Calculated properties

With GGA-PBEsol, we obtain for Ba2CrTaO6 [P63/mmc] (temperature: 300) (remark: without scattering by spins) a largest principal value of the PBEsol BTE lattice thermal conductivity tensor at 300 K of 5.40 W/mK, a directionally averaged isotopically pure lattice thermal conductivity κ<sub>lat</sub> at 300 K from the Boltzmann transport equation with the PBEsol functional of 5.27 W/mK, a PBEsol lattice thermal conductivity κ<sub>a</sub> at T = 300 K from the Peierls–Boltzmann equation of 5.40 W/mK, a BTE-calculated LTC parallel to the b axis at 300 K using the PBEsol functional of 5.40 W/mK and a c-axis lattice thermal conductivity at 300 K (BTE, PBEsol) of 4.86 W/mK. With GGA-PBEsol, we obtain for olivine-type Ca<sub>2</sub>SiSe<sub>4</sub> (temperature: 300) a largest principal value of the PBEsol BTE lattice thermal conductivity tensor at 300 K of 2.33 W/mK, a directionally averaged isotopically pure lattice thermal conductivity κ<sub>lat</sub> at 300 K from the Boltzmann transport equation with the PBEsol functional of 1.74 W/mK, a four-phonon scattering fraction for heat-carrying phonons at 300 K (BTE, PBEsol) of 12.0 %, a phonon mean free path at 50% cumulative lattice thermal conductivity at 300 K (BTE, PBEsol) of 19.9 nm, a PBEsol lattice thermal conductivity κ<sub>a</sub> at T = 300 K from the Peierls–Boltzmann equation of 1.06 W/mK and a BTE-calculated LTC parallel to the b axis at 300 K using the PBEsol functional of 1.71 W/mK. Calculations on BaY<sub>2</sub>S<sub>4</sub> [Pnma, #62] (temperature: 300) with GGA-PBEsol yield a largest principal value of the PBEsol BTE lattice thermal conductivity tensor at 300 K of 4.49 W/mK, a directionally averaged isotopically pure lattice thermal conductivity κ<sub>lat</sub> at 300 K from the Boltzmann transport equation with the PBEsol functional of 2.94 W/mK, a four-phonon scattering fraction for heat-carrying phonons at 300 K (BTE, PBEsol) of 4.7 %, a phonon mean free path at 50% cumulative lattice thermal conductivity at 300 K (BTE, PBEsol) of 32.9 nm, a PBEsol lattice thermal conductivity κ<sub>a</sub> at T = 300 K from the Peierls–Boltzmann equation of 2.10 W/mK and a BTE-calculated LTC parallel to the b axis at 300 K using the PBEsol functional of 4.49 W/mK. Calculations on AgZnGaTe<sub>3</sub> [C222<sub>1</sub>, #20] (temperature: 300) with GGA-PBEsol yield a largest principal value of the PBEsol BTE lattice thermal conductivity tensor at 300 K of 3.94 W/mK, a directionally averaged isotopically pure lattice thermal conductivity κ<sub>lat</sub> at 300 K from the Boltzmann transport equation with the PBEsol functional of 3.65 W/mK, a four-phonon scattering fraction for heat-carrying phonons at 300 K (BTE, PBEsol) of 19.5 %, a phonon mean free path at 50% cumulative lattice thermal conductivity at 300 K (BTE, PBEsol) of 154.7 nm, a PBEsol lattice thermal conductivity κ<sub>a</sub> at T = 300 K from the Peierls–Boltzmann equation of 3.11 W/mK and a BTE-calculated LTC parallel to the b axis at 300 K using the PBEsol functional of 3.82 W/mK. With GGA-PBEsol, we obtain for NdBiO<sub>3</sub> [R3c, #161] (temperature: 300) a largest principal value of the PBEsol BTE lattice thermal conductivity tensor at 300 K of 2.94 W/mK, a directionally averaged isotopically pure lattice thermal conductivity κ<sub>lat</sub> at 300 K from the Boltzmann transport equation with the PBEsol functional of 2.84 W/mK, a four-phonon scattering fraction for heat-carrying phonons at 300 K (BTE, PBEsol) of 12.0 %, a phonon mean free path at 50% cumulative lattice thermal conductivity at 300 K (BTE, PBEsol) of 18.1 nm, a PBEsol lattice thermal conductivity κ<sub>a</sub> at T = 300 K from the Peierls–Boltzmann equation of 2.94 W/mK and a BTE-calculated LTC parallel to the b axis at 300 K using the PBEsol functional of 2.94 W/mK. Calculations on lithium niobite (LiNbO<sub>2</sub>) (temperature: 300) with GGA-PBEsol yield a largest principal value of the PBEsol BTE lattice thermal conductivity tensor at 300 K of 29.57 W/mK, a directionally averaged isotopically pure lattice thermal conductivity κ<sub>lat</sub> at 300 K from the Boltzmann transport equation with the PBEsol functional of 21.72 W/mK, a four-phonon scattering fraction for heat-carrying phonons at 300 K (BTE, PBEsol) of 14.9 %, a phonon mean free path at 50% cumulative lattice thermal conductivity at 300 K (BTE, PBEsol) of 23.3 nm, a PBEsol lattice thermal conductivity κ<sub>a</sub> at T = 300 K from the Peierls–Boltzmann equation of 29.57 W/mK and a BTE-calculated LTC parallel to the b axis at 300 K using the PBEsol functional of 29.57 W/mK. With GGA-PBEsol, we obtain for Li<sub>4</sub>NpO<sub>5</sub> [I4/m, #87] (temperature: 300) (remark: without scattering by spins) a largest principal value of the PBEsol BTE lattice thermal conductivity tensor at 300 K of 4.12 W/mK, a directionally averaged isotopically pure lattice thermal conductivity κ<sub>lat</sub> at 300 K from the Boltzmann transport equation with the PBEsol functional of 3.81 W/mK, a PBEsol lattice thermal conductivity κ<sub>a</sub> at T = 300 K from the Peierls–Boltzmann equation of 3.63 W/mK, a BTE-calculated LTC parallel to the b axis at 300 K using the PBEsol functional of 3.63 W/mK and a c-axis lattice thermal conductivity at 300 K (BTE, PBEsol) of 4.12 W/mK. Calculations on chalcopyrite ZnSnP2 [I-42d] (temperature: 300) with GGA-PBEsol yield a largest principal value of the PBEsol BTE lattice thermal conductivity tensor at 300 K of 39.93 W/mK, a directionally averaged isotopically pure lattice thermal conductivity κ<sub>lat</sub> at 300 K from the Boltzmann transport equation with the PBEsol functional of 44.88 W/mK, a four-phonon scattering fraction for heat-carrying phonons at 300 K (BTE, PBEsol) of 19.9 %, a phonon mean free path at 50% cumulative lattice thermal conductivity at 300 K (BTE, PBEsol) of 497.7 nm, a PBEsol lattice thermal conductivity κ<sub>a</sub> at T = 300 K from the Peierls–Boltzmann equation of 38.56 W/mK and a BTE-calculated LTC parallel to the b axis at 300 K using the PBEsol functional of 38.56 W/mK. Experimentally, ZnSnP2 (I-42d) has a thermal conductivity of 4.2 W/(m K) (polycrystal, 300 K, flash thermal diffusivity).